{"formula": "TiSe", "sg": "P63/mmc", "case": "on the lattice of TiTe", "xc": "PBE", "density of states within about 0.2 eV of the Fermi level [states/eV per atom]": 1.002}
{"formula": "Ca₃Mn₂O₇", "sg": "No. 63", "case": "-1.2% biaxial strain in the (001) plane", "xc": "PBEsol", "volume [Å³ per atom]": 10.8, "measured": "unstrained Ca3Mn2O7 (Cmcm): volume 11.21 Å³/atom (diffraction)"}
{"formula": "TiSi₂C₃", "sg": "No. 156", "case": "-2.25% biaxial strain in the (0001) plane", "xc": "PBEsol", "volume [Å³ per atom]": 10.8}
{"formula": "Mg₅Zn₂O₇", "sg": "No. 12", "xc": "PBE+D3(BJ)", "remark": "doubtful: the cell isn't fully relaxed", "calculated band gap [eV]": 2.47}
{"formula": "CdBiO2Cl", "sg": "P21/m", "case": "-1% uniaxial strain along [001]", "xc": "PBE+D3(BJ)", "energy relative to the unstrained cell [meV/atom]": 0.422, "uniaxial stress, positive in tension [GPa]": -0.656}
{"formula": "InAl2PAs2", "sg": "Imm2", "xc": "GW (G0W0@PBE)", "calculated band gap [eV]": 2.09}
{"formula": "InSc₄N₅", "sg": "No. 166", "xc": "PET-OMAD-S (machine-learned potential)", "volume [Å³ per atom]": 11.4}
{"formula": "NaCl-type gallium monotelluride", "case": "at 4 GPa", "xc": "r2SCAN", "volume [Å³ per atom]": 23.5, "measured": "GaTe (C2/m) at ambient pressure: volume 29.94 Å³/atom (diffraction)"}
{"formula": "TiTaNbSi3", "sg": "I4mm", "xc": "SevenNet-l3i5 (machine-learned potential)", "volume [Å³ per atom]": 17.1}
{"formula": "Cd2SSe", "sg": "R3m", "case": "+0.5% biaxial strain in the (0001) plane", "xc": "PBEsol", "volume [Å³ per atom]": 26.6}
{"formula": "MnFePdNi", "sg": "P4mm", "xc": "LDA", "remark": "doubtful: it relaxed to a cell whose proportions differ from the given one's by over 8%", "magnetic moment [μB per atom]": 1.21}
{"formula": "Bi₂Sb₂S₃Se₃", "sg": "No. 160", "case": "+1.5% uniaxial strain along [1-100]", "xc": "r2SCAN+D3(BJ)", "remark": "doubtful", "hole mass (harmonic mean over directions) [m_e]": 0.346}